First-principles data

rVV10 gives a sheet of orthorhombic GeS (Pnma) (3 layers) an ionization energy of 5.1 eV. In experiments on GeS (orthorhombic layered, Pnma), the ionisation energy is 5.74 eV (XPS).
r2SCAN meta-GGA gives the (010) facet of I5La3Si (No. 2) (8.7 Å slab) a surface energy σ of 0.1 J m-2.
DFT (PBE) gives Ca substituting for Zr in Zr (Cmcm) (under -1.5% of biaxial strain in the (10-10) plane, 3.12% Ca) a lattice parameter a of 3.174 Å, a cell parameter along the b axis of 5.715 Å, a cell length c of 5.096 Å, a ⟨dNN⟩ (dopant site, 12-fold coordination) of 3.250 Å and a relative variation of the volume per atom of 0.476 %.
r2SCAN meta-GGA gives the (010) facet of B4ThW (No. 65) (14.4 Å slab) a near-Fermi-level density of states (DOS, window half-width ≈ 0.2 eV) of 0.325 states/eV per atom.
r2SCAN meta-GGA gives SeTe4Zn5 (No. 160) a calculated electronic band gap of 1.2 eV.
revPBE+SOC gives the (100) surface of TiNb (Cmmm) (9.8 Å film) a work function φ of 3.3 eV.
DFT (PBEsol) predicts that ClHLi2 (No. 166) has a hole eff. mass (directional harmonic avg.) of 0.739 mₑ, a Voigt–Reuss–Hill shear modulus of 21.34 GPa, an aggregate Young's modulus Y (VRH) of 52.66 GPa, an elastic constant C11 of 68.19 GPa and an elastic constant C12 of 25.37 GPa.
DFT (PBE) gives the (010) facet of Ge5STe4 (No. 8) (6.1 Å slab) a conduction band minimum below the vacuum level of 4.2 eV.
MACE-MPA-0 (machine-learned potential) gives neutral Hf_{Zr} in CHfNZr (No. 160) (28-atom cell, μi = μi(pure element)) a defect formation enthalpy ΔHf of -0.2 eV.
r2SCAN meta-GGA predicts that N3NbTa2 (No. 155) has a lattice parameter a of 5.096 Å and a cell length c of 8.644 Å.
DFT (PBEsol) gives the (11-20) facet of KSe2Ti (No. 160) (3.7 Å slab) a surface energy σ of 0.2 J m-2.
r2SCAN meta-GGA gives Ni substituting for As in Ca4BiAs (I4mm) (1 in 5) a total magnetic moment per cell of 1 μB and a maximum local spin moment of 0.193 μB.
DFT (PBEsol) predicts that the (111) facet of diamond cubic Si (No. 227) (15.8 Å film with H-terminated surfaces) has a conduction band minimum below the vacuum level of 3.9 eV.
DFT (PBEsol) predicts that a nanosheet of AsBrTa (No. 160) (3-layer slab) (remark: doubtful) has a work function φ of 3.8 eV.
DFT-LDA gives D019 Ir3W (remark: doubtful: it includes the strain energy of another functional's geometry) a formation energy of -0.3 eV per atom.
DFT (PBE) gives a thin (0001)-oriented layer of In (thickness ≈ 14 Å) a lattice parameter a of 3.383 Å and an average distance from each atom to its closest neighbor of 3.364 Å.